DFT results

A-type Y2O3 in P-3m1 / HSEsol / calculated direct band gap: 5.914 eV; vs experiment: Y2O3 (Ia-3): band gap = 5.6 eV (approximate)
Li3Sb in Pm-3m / revTPSS / electronic density of states near the Fermi level (within about 0.4 eV): 0.412 states/eV per atom
SnRbCsBrCl5 in Imm2, orthorhombic / SevenNet-0 (machine-learned potential) / E_f: -1.6 eV/atom
AuCuSn2 in Pnnm, (001) surface, 8.7 Å film / PET-MAD-S 1.6 (machine-learned potential) / surface formation energy: 0.9 J/m^2
BiSbTe3, neutral bismuth-on-tellurium antisite defect (next to 1 Bi and 2 Sb) in a sheet, supercell of 20 atoms / PBE (remark: doubtful) / work function Φ: 5.1 eV
Ga2Li3Ag3 in P-6m2, hexagonal, neutral vacancy on the gallium sublattice (site 1 of 2), pure-element reservoirs, 24-atom supercell / PBEsol / formation energy E_f: 0.8 eV
AlGa5As6 in P3m1, trigonal, neutral vacancy on the arsenic sublattice (site 3 of 6), pure-element reservoirs, 48-atom supercell / PBEsol / formation energy E_f: 2.9 eV
InAlO3 in Cc, (010) surface, 6.1 Å film / MACE-MPA-0 (machine-learned potential) / surface formation energy: 1.2 J/m^2
Rb2TeBr5Cl in I4mm / MACE-MPA-0 (machine-learned potential) (remark: doubtful: the cell and its end members may not have kept one structure) / alloy formation enthalpy from the Fm-3m parent compounds Rb2TeCl6 and Rb2TeBr6: 1.470 meV atom⁻¹
rhombohedral Sb2Te3, sheet, number of layers: 1 / r2SCAN+D3(BJ) / average nearest-neighbor distance: 3.026 Å / out-of-plane distance between the outermost atoms: 7.380 Å / unit-cell edge length a: 4.260 Å
NbTaTiC3 in Imm2, orthorhombic / PBEsol / electronic density of states near the Fermi level (within about 0.2 eV): 0.314 states/eV per atom
ordered Ge0.125Si0.875 in Cmm2, orthorhombic / PBE / calculated E_gap: 0.2 eV
α-SnS in Pnma / rev-vdW-DF2 / calculated direct band gap: 1.090 eV; vs experiment: smallest direct gap = 1.29 eV (orthorhombic layered Pmcn, 300 K, polarised photoluminescence)
Zn2PBr in R3m, rhombohedral / r2SCAN (remark: doubtful: the gap is so narrow that the bands may be inverted) / electron band mass: 0.19 m0
NaScZn4N4 in P2/m / PBEsol / incompressibility: 131 GPa
Ge3H, sheet, with Cl for the outermost H / r2SCAN / electron affinity χ: 5.9 eV
SnPb2SeTe2 in P-3m1, (10-10) surface, 11.5 Å film / HSE06 / VBM depth below vacuum: 4.6 eV
ZnGeCl6, neutral vacancy on the zinc sublattice in a sheet, supercell of 32 atoms / PBE / electron affinity χ: 7.6 eV
Mo2Ta2HfC5 in C2/m, monoclinic, neutral vacancy on the tantalum sublattice, pure-element reservoirs, 30-atom supercell / RPBE (remark: doubtful: it includes the strain energy of another functional's geometry) / formation energy E_f: 4.3 eV
ordered Mo0.25W0.75PBr, sheet / PW91 (remark: doubtful: it includes the strain energy of another functional's geometry) / ΔE_mix vs. isostructural 2D MoPBr and 2D WPBr: -2.836 meV atom⁻¹
Fe in Fm-3m, (001) surface, 8.5 Å film / PBEsol (remark: doubtful) / work function Φ: 5.0 eV; vs experiment: Fe (Im-3m): work function = 4.4 eV ((001) face, approximate value)
WTa, (100) film, ca. 8 Å thick, outermost tantalum exchanged for molybdenum / PBE / electronic density of states near the Fermi level (within about 0.2 eV): 1.208 states/eV per atom
AlBN2 in P3m1, (11-20) surface, 7.1 Å film / WC / calculated E_gap: 2.6 eV
ordered Mg0.2Zn0.8Se0.6Te0.4 in Cm, monoclinic / r2SCAN / E_f: -0.8 eV/atom